| formula | symmetry | case | method | result | experiment |
|---|---|---|---|---|---|
| Cr2Hf4CN | P-3m1, no. 164 | - | PET-OMat-S (machine-learned potential) | heat of formation -0.46 eV/atom | - |
| AuCuSn2 | P-3m1 | - | optB88-vdW | mean density of states in a window of roughly ±0.2 eV centred on EF 0.341 states/eV per atom; average electron speed at the Fermi level 11.12 10⁵ m/s; Hill shear modulus 24.27 GPa; aggregate Young's modulus Y (VRH) 65.60 GPa; single-crystal elastic constant C11 94.00 GPa; single-crystal elastic constant C12 63.73 GPa | - |
| Al5AuW2 | P4/mmm, no. 123 | 15 GPa | DFT-PBE | calculated E_gap 0.00 eV | - |
| ZB indium phosphide | - | - | DFT (LDA) | Hill shear modulus 33.88 GPa; aggregate Young's modulus Y (VRH) 87.98 GPa; single-crystal elastic constant C11 101.7 GPa; single-crystal elastic constant C12 58.17 GPa; single-crystal elastic constant C44 45.57 GPa | shear modulus = 34.3 GPa (isotropic average of measured elastic constants), Young's modulus = 95 GPa (polycrystal), C11 = 102.2 GPa (zinc blende, 300 K), C12 = 57.6 GPa (single crystal, 298 K), C44 = 46 GPa |